Computed values

With DFT (r2SCAN), we obtain for orthorhombic PVO4 (space group No. 63) (remark: not the ground state) a maximum site-projected spin moment of 1.644 μB. As measured, it has an ordered moment of 0.8 μB (for V, at 2 K, by neutron diffraction, on a powder).
Calculations on Pb_Na in sodium hydrogen fluoride (space group No. 166) (1 out of 8) with DFT (r2SCAN) yield a c-axis lattice parameter of 13.31 Å, a mean dopant–neighbour distance over the 6 closest atoms of 2.609 Å and a per-atom volume change ΔV/V_0 of 9.053 %.
Calculations on S_O (site 4 of 4) in SrCaTi2O6 (space group No. 26) (1 out of 24) with DFT (r2SCAN) yield a unit cell dimension a of 7.677 Å, a cell length b of 5.601 Å, a c-axis lattice parameter of 5.641 Å, a mean dopant–neighbour distance over the 2 closest atoms of 2.313 Å and a per-atom volume change ΔV/V_0 of 4.381 %.
With DFT (r2SCAN), we obtain for GaVO4 (space group Cmcm) a formation energy from the elements of -2.33 eV atom⁻¹.